We ran DFT (PBEsol) on LaRu$_{2}$Si$_{2}$ in I4/mmm and found that its lattice parameter along the a axis is 4.196 angstrom and its c is 9.859 angstrom. In the lab, LaRu2Si2 (I4/mmm) shows a = 4.22, c = 9.951 Å (diffraction). We ran DFT (PBEsol) on Ti$_{5}$Te$_{4}$ in I4/m and found that its lattice parameter along the a axis is 10.08 angstrom and its c is 3.659 angstrom. Measurements on Ti5Te4 (I4/m) find a = 10.16, c = 3.77 Å (Te4Ti5 type). We ran DFT (PBEsol) on a Hg substitutional on Si in Heusler Co$_{2}$MnSi (sublattice concentration 1/8) and found that its lattice parameter along the a axis is 5.599 angstrom, its average distance from the impurity site to the 8 nearest atoms is 2.554 angstrom and its relative change in volume per atom is 2.113 %. When cobalt distannide in I4/mcm is calculated with DFT (PBE), the lattice parameter along the a axis is 6.377 angstrom, the c is 5.485 angstrom, the mass per unit volume is 8.824 g/cc, the mean nearest-neighbour distance is 2.744 angstrom and the shortest nearest-neighbor distance is 2.743 angstrom. As measured, CoSn2 (I4/mcm) has a = 6.36, c = 5.45 Å (CuAl2 type, X-ray diffraction). We ran PBE+D3(BJ) on NbSeTe in P63mc and found that its lattice parameter along the a axis is 3.511 angstrom, its c is 13.10 angstrom, its mass per unit volume is 7.110 g/cc, its mean nearest-neighbour distance is 2.654 angstrom and its mean layer spacing is 6.550 angstrom. When zhangpeishanite (BaFCl) is calculated with DFT (PBE), the lattice parameter along the a axis is 4.427 angstrom, the c is 7.320 angstrom, the mass per unit volume is 4.440 g/cc, the mean nearest-neighbour distance is 2.861 angstrom and the shortest nearest-neighbor distance is 2.672 angstrom. Experimentally, it has a = 4.391 Å (PbFCl type) and a density of 4.51 g/cm³ (tetragonal, 291 K). We ran DFT (r2SCAN) on a Sn substitutional on P in ferroelectric caesium dihydrogen phosphate (doped with 25% tin) and found that its lattice parameter along the a axis is 4.995 angstrom, its unit-cell parameter b is 6.548 angstrom, its c is 8.045 angstrom, its average distance from the impurity site to the 4 nearest atoms is 1.948 angstrom and its relative change in volume per atom is 8.098 %. We ran DFT (PBEsol) on In4NSbAs2 in P1 and found that its lattice parameter along the a axis is 4.130 angstrom, its unit-cell parameter b is 7.192 angstrom, its c is 8.114 angstrom, its mass per unit volume is 5.986 g/cc, its mean nearest-neighbour distance is 2.425 angstrom and its mean Sb–neighbor distance (4 nearest neighbors) is 2.762 angstrom. When InCu3O2 in R-3m is calculated with DFT (PBEsol), the lattice parameter along the a axis is 5.743 angstrom and the c is 9.731 angstrom. When TaNbAsP in Imm2 is calculated with DFT (PBEsol), the lattice parameter along the a axis is 3.358 angstrom, the unit-cell parameter b is 3.388 angstrom, the c is 11.46 angstrom, the mass per unit volume is 9.674 g/cc, the mean nearest-neighbour distance is 2.539 angstrom and the shortest nearest-neighbor distance is 2.510 angstrom. When PbSnSSe in R3m is calculated with DFT (PBEsol), the lattice parameter along the a axis is 4.190 angstrom and the c is 20.51 angstrom. We ran DFT (PBEsol) on In substituting for Zn (site 2 of 2) in Cd2Zn3O5 in I-4m2 (6.67% In) and found that its lattice parameter along the a axis is 3.352 angstrom, its c is 24.11 angstrom, its average distance from the impurity site to the 4 nearest atoms is 2.070 angstrom and its relative change in volume per atom is 1.441 %. We ran DFT (r2SCAN) on lanthanum strontium aluminate in I4mm and found that its lattice parameter along the a axis is 3.766 angstrom and its c is 12.51 angstrom. When N substituting for O (4-fold site) in monoclinic HfO2 in P21/c (6.25% N) is calculated with DFT (r2SCAN), the lattice parameter along the a axis is 5.081 angstrom, the unit-cell parameter b is 5.185 angstrom, the c is 5.299 angstrom, the average distance from the impurity site to the 4 nearest atoms is 2.229 angstrom and the relative change in volume per atom is 0.868 %. We ran DFT (PBEsol) on an In substitutional on Al in Au$_{4}$Al in R$\bar{3}$m (sublattice concentration 1/7) and found that its lattice parameter along the a axis is 2.998 angstrom, its c is 32.68 angstrom, its average distance from the impurity site to the 12 nearest atoms is 2.897 angstrom and its relative change in volume per atom is 1.293 %. When a Cd substitutional on Ag (site 3 of 3) in dyscrasite (Ag$_{3}$Sb) in Pmm2 (doped with 16.7% cadmium) is calculated with DFT (PBE), the lattice parameter along the a axis is 3.231 angstrom, the unit-cell parameter b is 4.697 angstrom, the c is 5.506 angstrom, the average distance from the impurity site to the 12 nearest atoms is 3.080 angstrom and the relative change in volume per atom is 3.632 %. When Cu$_{2}$Al$_{3}$ in P$\bar{3}$m1 is calculated with DFT (PBE), the lattice parameter along the a axis is 4.143 angstrom, the c is 5.045 angstrom, the mass per unit volume is 4.607 g/cc, the mean nearest-neighbour distance is 2.479 angstrom and the shortest nearest-neighbor distance is 2.468 angstrom. Experimentally, it has a = 4.106, c = 5.094 Å (τ3). When Cd$_{3}$S$_{2}$Se in P3m1 is calculated with DFT (PBEsol), the lattice parameter along the a axis is 4.182 angstrom and the c is 10.26 angstrom. We ran PBE+D3(BJ) on a vanadium substitutional on Ta in TaMoS$_{3}$Te in P3m1 (sublattice concentration 1/4) and found that its lattice parameter along the a axis is 3.299 angstrom, its c is 12.26 angstrom, its average distance from the impurity site to the 6 nearest atoms is 2.404 angstrom and its relative change in volume per atom is -1.264 %. We ran DFT (PBEsol) on LaCeO$_{3}$ in P3m1 and found that its lattice parameter along the a axis is 3.851 angstrom and its c is 6.005 angstrom. We ran rev-vdW-DF2 on an As substitutional on Se (next to 3 Ti) in ordered Ti$_{0.5}$Hf$_{0.5}$Se$_{2}$ in P$\bar{3}$m1 (doped with 6.25% arsenic) and found that its lattice parameter along the a axis is 3.633 angstrom, its c is 12.03 angstrom, its average distance from the impurity site to the 3 nearest atoms is 2.566 angstrom and its relative change in volume per atom is -0.829 %. When F substituting for O (site 3 of 4) in Sn3GeO8 in Pmmm (1 in 16) is calculated with DFT (r2SCAN), the lattice parameter along the a axis is 3.178 angstrom, the unit-cell parameter b is 6.614 angstrom, the c is 6.756 angstrom, the average distance from the impurity site to the 3 nearest atoms is 2.173 angstrom and the relative change in volume per atom is 3.151 %. We ran DFT (PBE) on InAlBAs3 in P3m1 and found that its lattice parameter along the a axis is 3.938 angstrom, its c is 9.900 angstrom, its mass per unit volume is 4.714 g/cc, its mean nearest-neighbour distance is 2.330 angstrom and its shortest nearest-neighbor distance is 2.086 angstrom. We ran DFT (LDA) on Fe substituting for Ir in A15 V3Ir in Pm-3n (1 in 8) and found that its lattice parameter along the a axis is 4.681 angstrom, its average distance from the impurity site to the 12 nearest atoms is 2.573 angstrom and its relative change in volume per atom is -1.061 %.